DFT results

[optB88-vdW] NbMoS4 [P-6m2], -0.75% uniaxial strain along [11-20]: density of states within about 0.2 eV of the Fermi energy = 0.439 states/eV per atom
[SevenNet-l3i5 (machine-learned potential)] PtMn [P4/mmm] (remark: not the ground state): C44 = 90.50 GPa, VRH Poisson's ratio = 0.383, v_L (polycrystal) = 4.399 km s⁻¹, shear sound speed (polycrystalline) = 1.914 km s⁻¹, Debye temperature from elastic wave velocities = 259.8 K
[DFT-PBEsol] GaAlN2 [P2/m]: crystal density = 5.846 g cm⁻³, average nearest-neighbour interatomic distance = 2.054 Å, a = 5.069 Å, unit cell dimension b = 2.925 Å, length of lattice vector c = 7.167 Å, interaxial angle β in the conventional cell = 90.01 degrees
[DFT-PBE] Cu3N [P6_322]: crystal density = 7.513 g cm⁻³, average nearest-neighbour interatomic distance = 1.999 Å, a = 4.819 Å, length of lattice vector c = 4.498 Å, mean distance between the copper site and the 2 closest atoms = 1.999 Å [experimental value: Cu3N (Pm-3m): density = 5.84 g/cm³ (298 K)]
[SevenNet-0 (machine-learned potential)] LaSnScTiO6 [F-43m] (remark: without LO-TO splitting): maximum zone-center phonon frequency (no LO-TO splitting) = 817 cm^-1
[DFT-PBE] RuPtNi2Si4 [Pm], uniaxially strained by -1.5% along [100]: first-shell Pt bond distance (max.) = 2.871 Å, strain averaged over the two transverse directions = 0.775 %
[PET-OMat-S (machine-learned potential)] Pb3GeSn2 [P3m1]: C44 = 9.84 GPa, VRH Poisson's ratio = 0.338, v_L (polycrystal) = 2.563 km s⁻¹, shear sound speed (polycrystalline) = 1.267 km s⁻¹, Debye temperature from elastic wave velocities = 126.2 K
[PET-MAD-S 1.6 (machine-learned potential)] W2CuAl5 [P4/mmm], under biaxial strain of -1.6% in the (110) plane: mean atomic volume = 14.1 Å³ per atom
[DFT-r2SCAN] YbSnWO6 [P4mm]: mean atomic volume = 13.4 Å³ per atom
[DFT-PBE] Ti2WN3 [I4/mmm]: density of states within about 0.2 eV of the Fermi energy = 0.524 states/eV per atom
[DFT-PBEsol] InGaAlSb3 [P3m1], uniaxially strained by +1.2% along [11-20] (remark: without LO-TO splitting): maximum zone-center phonon frequency (no LO-TO splitting) = 310 cm^-1
[DFT-PBE] Nb5C2N3 [R-3m], (0001) plane strained biaxially by +2.4%, remaining dimensions unchanged: density of states within about 0.2 eV of the Fermi energy = 0.451 states/eV per atom
[DFT-PBE] Hf2ZrTiO8 [C222]: computed bandgap energy = 2.95 eV
[GW (G0W0 from LDA)] HfTiO4 [P-4m2]: computed bandgap energy = 3.99 eV [experimental value: HfTiO4 (orthorhombic, Pbcn): optical gap = 3.42 eV (film, annealed, indirect allowed transition, XPS Hf:Ti 0.38:0.62, optical absorption)]
[PET-OMat-S+D3(BJ) (machine-learned potential)] Ta2O5 [Pmm2], +2.4% biaxial strain in the (001) plane: total energy per atom referenced to zero strain = 17.29 meV atom⁻¹, mean in-plane normal stress in the tension-positive convention = 9.283 GPa
[PBE+D3(BJ)] In3GaSe2S2 [P3m1], under biaxial strain of -1.2% in the (0001) plane: mean atomic volume = 26.0 Å³ per atom
[DFT-PBE] Ta2ZnSn [Pmmm], -0.8% biaxial strain in the (001) plane: computed bandgap energy = 0.00 eV
[DFT-PBE] LaAgOS [P4/nmm]: mean atomic volume = 19.0 Å³ per atom [experimental value: volume = 18.53 Å³/atom (diffraction)]
[rSCAN] PtSSe [P-3m1] (remark: doubtful): density of states within about 0.2 eV of the Fermi energy = 0.124 states/eV per atom
[GFN1-xTB (tight binding)] Si5C3 [Pm], at 6 GPa: density of states within about 0.2 eV of the Fermi energy = 0.238 states/eV per atom
[PET-OMAD-S (machine-learned potential)] Al5InAsSb5 [Cm]: min. optical phonon freq. at Γ (imag. as negative) = 37.84 cm^-1
[PET-OMat-S (machine-learned potential)] ScSi3 [Pm-3m]: bulk modulus K = 73 GPa
[BLYP] MgCdTe2 [R3m]: ΔE_f = -0.81 eV/atom
[DFT-PBE] HfTa2N3 [P-3m1]: density of states within about 0.2 eV of the Fermi energy = 0.368 states/eV per atom
[DFT (LDA)] HfZr3Si4 [Pmma]: ΔE_f = -0.62 eV/atom
[DFT (LDA)] TlCaCl3 [Pm-3m], lattice parameters set to CsCaCl3 values: average nearest-neighbour interatomic distance = 2.842 Å, mean distance between the thallium site and the 12 closest atoms = 3.712 Å
[DFT (LDA)] Ge2STe [Cm], -0.75% biaxial strain in the (100) plane: computed lowest direct band-gap energy E_dir = 0.410 eV
[rev-vdW-DF2] Sc4Se3Te3 [C2/m]: mean atomic volume = 27.1 Å³ per atom
[DFT-PBEsol] Y2GeSiO7 [C2/m], uniaxially strained by -3% along [100]: first-shell Ge bond distance (max.) = 1.751 Å, strain averaged over the two transverse directions = 1.299 %
[DFT-PBE] Pb2TiSnO6 [Fm-3m], uniaxially strained by +1% along [001]: mean atomic volume = 13.3 Å³ per atom
[MACE-MPA-0 (machine-learned potential)] In3AlSb4 [P3m1]: mean atomic volume = 34.5 Å³ per atom
[PBE+D3(BJ)] Mo3ReS8 [Imm2], under biaxial strain of -1% in the (010) plane: mean atomic volume = 16.9 Å³ per atom